{"compound": "KNaGeF6", "space_group": "F-43m", "method": "GW (G0W0@PBE)", "computed band-gap energy [eV]": 10.36}
{"compound": "TiMoTe4", "space_group": "P2/m", "method": "rev-vdW-DF2", "D(E) averaged from about 0.2 eV below to about 0.2 eV above E_F [states/eV per atom]": 0.764}
{"compound": "ordered AgIn0.5Ga0.5S2", "space_group": "I-4", "system": "uniaxial strain ∥ [001]: -0.8%", "method": "PET-OMat-S (machine-learned potential)", "strain-induced change in total energy [meV atom⁻¹]": 0.113, "σ (uniaxial, tension positive) [GPa]": -0.190}
{"compound": "Ba2ZrPbO6", "space_group": "Fm-3m", "method": "DFT-PBE", "mean atomic volume [A^3/atom]": 15.7}
{"compound": "ordered ZnS0.5Te0.5", "space_group": "P-4m2", "system": "(110) in-plane biaxial strain of -0.75%", "method": "DFT-PBE", "softest optical mode frequency at q = 0 (negative if unstable) [1/cm]": 65.78}
{"compound": "Pb3HfNb2O9", "space_group": "Cmmm", "system": "+3% uniaxial strain along [010]", "method": "DFT-PBE", "maximum distance from Nb to its first-shell neighbors [Å]": 2.069, "avg. transverse strain ε_T [%]": -1.105}
{"compound": "RuCo3Si4", "space_group": "R3", "system": "(0001) in-plane biaxial strain of +0.75%", "method": "DFT-PBE", "a [Å]": 6.430, "lattice parameter c [Å]": 7.825, "density [g/cc]": 6.938, "nearest-neighbor distance averaged over all atoms [Å]": 2.325, "shortest center-to-vertex distance in the Ru coordination polyhedron [Å]": 2.372, "maximum distance from Ru to its first-shell neighbors [Å]": 2.824}
{"compound": "W2MoReS8", "space_group": "P3m1", "system": "at 4 GPa", "method": "GFN1-xTB (tight binding)", "remark": "doubtful: it relaxed to a cell whose proportions differ from the given one's by over 8%", "D(E) averaged from about 0.4 eV below to about 0.4 eV above E_F [states/eV per atom]": 0.229}
{"compound": "ordered LiTa0.5Nb0.5O3", "space_group": "R3", "system": "under 8 GPa pressure", "method": "DFT (LDA)", "direction-averaged optical dielectric constant": 5.432, "orientationally averaged refractive index in the long-wavelength limit": 2.331, "birefringence Δn (n_e − n_o)": 0.012}
{"compound": "Sc2AgAl", "space_group": "F-43m", "method": "rev-vdW-DF2", "mean atomic volume [A^3/atom]": 19.5}
{"compound": "FeCo2Pd", "space_group": "P4/mmm", "method": "EAM (force field)", "C44 [GPa]": 87.31, "polycrystalline Poisson's ratio ν (Hill average)": 0.353, "polycrystalline P-wave velocity [km s⁻¹]": 5.031, "transverse acoustic velocity v_T in polycrystalline form [km s⁻¹]": 2.399, "Debye temperature derived from elastic moduli [K]": 347.4}
{"compound": "Y3AlO6", "space_group": "R-3", "method": "DFT (LDA)", "mean atomic volume [A^3/atom]": 12.5}
{"compound": "Pt4GeSi3", "space_group": "Pm", "method": "DFT (r2SCAN)", "shortest center-to-vertex distance in the Pt coordination polyhedron [Å]": 2.401, "maximum distance from Pt to its first-shell neighbors [Å]": 3.015}
{"compound": "Os3NiSb3As5", "space_group": "Pm", "system": "constrained to the Fe3NiSb3As5 lattice", "method": "DFT-PBE", "nearest-neighbor distance averaged over all atoms [Å]": 2.432, "avg. NN distance at the Os site (6 neighbors) [Å]": 2.504}
{"compound": "Zn7S6Se", "space_group": "Imm2", "system": "(001) in-plane biaxial strain of -1.5%", "method": "hybrid DFT (HSE06)", "computed minimum direct energy gap [eV]": 2.996}
{"compound": "Zn2As2O7", "space_group": "C2/m", "system": "(100) in-plane biaxial strain of +0.5%", "method": "PET-OMat-S+D3(BJ) (machine-learned potential)", "strain-induced change in total energy [meV atom⁻¹]": 0.369, "mean in-plane stress (negative in compression) [GPa]": 0.930}
{"compound": "GeBi3SbTe7", "space_group": "P3m1", "system": "(0001) in-plane biaxial strain of +1.5%", "method": "rev-vdW-DF2", "perpendicular strain ε_⊥ along the (0001) normal [%]": -1.613}
{"compound": "Sr2ZrSnO6", "space_group": "I4/m", "method": "RPBE", "m_e* [m_0]": 0.48}
{"compound": "ordered Ca0.5Sr0.5TiO3", "space_group": "P4mm", "method": "DFT-PBE", "softest optical mode frequency at q = 0 (negative if unstable) [1/cm]": 44.08, "direction-averaged optical dielectric constant": 5.714, "orientationally averaged refractive index in the long-wavelength limit": 2.390, "birefringence Δn (n_e − n_o)": -0.137}
{"compound": "Ti3Al", "space_group": "P63/mmc", "system": "(0001) in-plane biaxial strain of -2.25%", "method": "DFT-PBEsol", "mean atomic volume [A^3/atom]": 15.6, "lab value": "unstrained Ti3Al (P63/mmc): volume = 16.72 Å³/atom (300 K, diffraction)"}
{"compound": "HfMo2N3", "space_group": "P-3m1", "method": "PET-OMat-S (machine-learned potential)", "C44 [GPa]": 158.1, "polycrystalline Poisson's ratio ν (Hill average)": 0.349, "polycrystalline P-wave velocity [km s⁻¹]": 6.277, "transverse acoustic velocity v_T in polycrystalline form [km s⁻¹]": 3.023, "Debye temperature derived from elastic moduli [K]": 459.7}
{"compound": "HgSnMgO3", "space_group": "Pmm2", "system": "under 12 GPa pressure", "method": "DFT (r2SCAN)", "remark": "doubtful", "D(E) averaged from about 0.4 eV below to about 0.4 eV above E_F [states/eV per atom]": 0.073}
{"compound": "ordered In0.5Ga0.5P", "space_group": "P3m1", "system": "(0001) in-plane biaxial strain of +3%", "method": "HSE06@PBE", "computed band-gap energy [eV]": 1.01, "lab value": "unstrained In0.5Ga0.5P (alloy, F-43m): band gap = 1.85 eV (direct)"}
{"compound": "TaNbC2", "space_group": "R-3m", "system": "at 1.5 GPa", "method": "AM05", "D(E) averaged from about 0.2 eV below to about 0.2 eV above E_F [states/eV per atom]": 0.332, "mean Fermi speed [10⁵ m/s]": 7.524}